optB88-vdW gives LaPtPb2Si [I4mm] (+1.2% uniaxial strain along [110]) a volume of 26.0 Å³/atom. r2SCAN predicts that Zn$_{4}$CuIr$_{3}$ [Fmmm, No. 69] has a volume of 13.4 Å³/atom. PBEsol gives Sn$_{3}$Cu$_{7}$ [C2/m, No. 12] a volume of 14.6 Å³/atom. PBEsol predicts that scandium monotelluride [P6$_{3}$/mmc, No. 194] has a volume of 24.4 Å³/atom. When ScTe (P63/mmc) is measured, the volume is 24.71 Å³/atom (293 K, diffraction).